DFT results

GGA-PBEsol gives V2PdNi3 (P4/mmm) a density of states within about 0.2 eV of the Fermi energy of 1.110 states/eV per atom, a VRH shear modulus G of 78.89 GPa, an E_Hill of 211.8 GPa, a C11 of 372.6 GPa, a C12 of 119.8 GPa and a C13 of 177.3 GPa.

PBE0 predicts that VHf2Pt2S10 (P-3m1) has a largest local magnetic moment (spin contribution) of 1.259 Bohr magnetons.

LAK predicts that cubic ordered Zr0.75Ti0.25S2 (P-43m, no. 215) (remark: doubtful) has a mh* (harmonic average over directions) of 0.914 m_e.

GGA-PBEsol gives Li2RhGa (F-43m) (+2.4% biaxial strain in the (001) plane, other dimensions held) a frequency of the lowest Γ-point optical mode (negative values denote imaginary frequencies) of 159.3 cm-1.

r²SCAN gives CrMn2Pt (Fm-3m) (remark: doubtful: the run may have ended in a false, metastable or unconverged electronic or spin state) a total magnetic moment per atom of 3.04 μB/atom.

HISS predicts that cubic CaSiS3 (Pm-3m, no. 221) has a bulk modulus B0 of 86 GPa.

r²SCAN gives tetragonal YSn3 (I4/mmm, no. 139) a computed bandgap energy of 0.00 eV.

rigid-ion Morse (force field) predicts that Rh2O3(II)-type ferric oxide (biaxial ε∥ = -2.25%, (100) plane) has a volume of 9.0 Å3/atom. Experiment gives unstrained Fe2O3 (R-3c) a volume of 10.06 Å³/atom (diffraction).

HSE06+BSE gives trigonal CaBAsO5 (P3_121, no. 152) (same cell size and shape as CaBPO5) a BSE refractive index at 589 nm of 1.793.

SevenNet-0 (machine-learned potential) predicts that trigonal Nb2Co (P-3m1, no. 164) (biaxial ε∥ = -2%, (0001) plane) has a volume of 15.6 Å3/atom.

HSE gives rhombohedral CdZn4S2Se3 (R3m, no. 160) (biaxial ε∥ = +1.2%, (0001) plane) a computed Eg (direct) of 2.320 eV, an E_strain of 2.189 meV per atom and a ⟨σ∥⟩ (tension positive) of 1.488 GPa.

MACE-MPA-0 (machine-learned potential) predicts that orthorhombic Ca2HfNb3Ir4 (C222, no. 21) has a VRH shear modulus G of 38.67 GPa, an E_Hill of 104.8 GPa, a Poisson's ratio from the Hill-averaged bulk and shear moduli of 0.356, a longitudinal acoustic velocity (polycrystalline average) of 4.104 km/s, a transverse elastic wave velocity in the polycrystal of 1.942 km/s and a θD^el of 235.2 K.

EAM (force field) predicts that tetragonal FeMo (P4/nmm, no. 129) (remark: not the ground state) has a volume of 13.7 Å3/atom.

MACE-MPA-0+D3(BJ) (machine-learned potential) gives YP5 (P21/m) a volume of 19.7 Å3/atom.

LDA predicts that rhombohedral GeSc2Te4 (R-3m, no. 166) has a density of states within about 0.2 eV of the Fermi energy of 1.050 states/eV per atom and a structural energy difference relative to the R3m form of 603.5 meV per atom.

HSE predicts that orthorhombic CaFeOS (Cmc2_1, no. 36) (same cell size and shape as CaCoOS) has a computed bandgap energy of 2.51 eV. Experimentally, unstrained CaFeOS (polar hexagonal layered, CaZnOS type, P63mc) has a band gap of 1.43 eV (powder, diffuse reflectance UV-visible spectroscopy).